Computed values

formula; space group; system; method; remark; result; measured
Sn2Mo; P6222; -; DFT (PBE); -; volume 19.9 Å³/atom; -
CuInTe2; C2/m; (010) surface, 6.2 Å film; DFT (PBE); -; "mean distance to the nearest neighbour 2.734 Å; distance between the film's outermost nuclei 5.000 Å; shortest distance between two atoms 2.617 Å"; -
ordered GaSe0.5S0.5; -; free-standing 2D crystal; PW91; doubtful; ionization energy 5.83 eV; -
MgZnCl4; P2/m; sheet, 1 layer; PBE+D3(BJ); -; mean electron effective mass 0.49 m_e; -
Ga3AlAsSb3; R3m; neutral Sb-on-As antisite, 32-atom cell; DFT (PBEsol); -; "mean outward shift of the defect site's first shell of neighbours 0.116 Å; largest shift of a host atom 0.126 Å"; -
Cd2AsCl; R3m; (11-20) surface, 8.8 Å film; DFT (PBEsol); -; surface energy 0.15 J/m2; -
Al4TeSeS2; P3m1; neutral S-on-Te antisite, 72-atom cell; r²SCAN+D3(BJ); -; "mean outward shift of the defect site's first shell of neighbours -0.095 Å; largest shift of a host atom 0.117 Å"; -
germanium; -; substitutional As dopant (AsGe), doped with 12.5% arsenic; rSCAN; -; density of states within about 0.4 eV of the Fermi level 0.299 states/eV per atom; -
TiGeSi; F222; (110)-oriented surface, t_film = 6.4 Å; AM05; doubtful: it includes the strain energy of another functional's geometry; surface energy 1.80 J/m2; -
ordered Sn0.2Si0.8C; R3m; neutral H in an interstitial position (H_i), 40-atom host supercell, chemical potentials taken from the elemental phases; DFT (PBEsol); -; formation energy 1.74 eV; -
Ag3AsO4; P-43n; -; DFT (PBE); doubtful; density of states within about 0.4 eV of the Fermi level 0.088 states/eV per atom; -
α-germanium selenide; -; free-standing 2D crystal, 1L; r²SCAN+rVV10; -; ionization energy 4.60 eV; GeSe (orthorhombic layered, Pnma): ionisation energy = 5.48 eV (XPS)
ZnSiCS; R3m; N at the C position (NC), substituted fraction x = 1/7; r2SCAN meta-GGA; -; substitution energy -2.08 eV; -
tetragonal WO3; P4/ncc; (100) surface, 10.5 Å film; DFT (PBEsol); -; theoretical smallest direct gap 1.447 eV; bulk WO3 (P21/c): smallest direct gap = 3.5 eV (direct optical gap, photoelectrochemical)
As3Sb3Se4Te5; -; free-standing 2D crystal; DFT-LDA; doubtful; ionization energy 4.95 eV; -
Hf4Se3STe4; -; sheet; AM05; doubtful: it includes the strain energy of another functional's geometry; energy of mixing from HfSeTe and HfSTe as such sheets -1.044 meV/atom; -
MoTaCN; P3m1; -; revPBE; doubtful: it includes the strain energy of another functional's geometry; formation energy -0.37 eV/atom; -
MoNb; Cmmm; (010)-oriented surface, t_film = 13.8 Å; DFT (PBE); -; "mean distance to the nearest neighbour 2.746 Å; distance between the film's outermost nuclei 11.51 Å; shortest distance between two atoms 2.684 Å"; -
TiHfN; Cmmm; (100)-oriented surface, t_film = 13.9 Å; DFT (PBE); -; density of states within about 0.2 eV of the Fermi level 0.632 states/eV per atom; -
AlAgSeTe; Cc; (010)-oriented surface, t_film = 13.2 Å; DFT (PBE); -; electron affinity 3.96 eV; -
Al2GaPSbAs; P1; -; r²SCAN+rVV10; doubtful; mean electron effective mass 0.35 m_e; -
indium; -; thin film exposing the (001) face, roughly 13 Å in thickness, outermost In sites occupied by Ag; DFT (PBEsol); doubtful; work function 3.94 eV; -
aluminum selenide; Cc; (010)-oriented surface, t_film = 6.7 Å; DFT-LDA; doubtful: it includes the strain energy of another functional's geometry; surface energy 0.11 J/m2; -
MoWV2S8; Pmm2; -; TPSS; -; theoretical band gap 0.00 eV; -
In5AlAs6; Cm; (010)-oriented surface, t_film = 12.7 Å; DFT (PBEsol); -; "mean distance to the nearest neighbour 2.561 Å; distance between the film's outermost nuclei 11.32 Å; shortest distance between two atoms 2.463 Å"; -
Cd6S3SeTe2; P3m1; neutral S vacancy (VS) (site 1 of 3), simulation box of 36 atoms; PBEsol+D3(BJ); -; "theoretical widest gap near the Fermi level 0.261 eV; theoretical gap between filled and empty levels 0.261 eV"; -
WNbSe2Te2; P-6m2; -; r²SCAN+rVV10; doubtful; density of states within about 0.4 eV of the Fermi level 0.477 states/eV per atom; -
Cu3Mn9CN2; P-3m1; -; DFT (PBE); -; net magnetic moment 1.16 μB/atom; -
ordered Ge0.5Si0.5O2; C2221; neutral O vacancy (VO) (site 1 of 2), 24-atom host supercell, chemical potentials taken from the elemental phases; vdW-DF-C09; doubtful: it includes the strain energy of another functional's geometry; formation energy 4.03 eV; -
Janus SnSSe; -; -; PBE+D3(BJ); -; "lattice constant a 3.754 Å; lattice constant c 5.910 Å; density 5.290 g/cm³; mean distance to the nearest neighbour 2.643 Å; mean spacing of the layers 5.910 Å"; -
Al2GaP2As; Cm; -; r2SCAN meta-GGA; -; formation energy -0.63 eV/atom; -
ordered Sr0.5Ca0.5H2; -; thin film exposing the (010) face, thickness ≈ 14 Å, indices referred to the ordered cell, Cl substituted for the outermost H; DFT-LDA; -; ionization energy 5.61 eV; -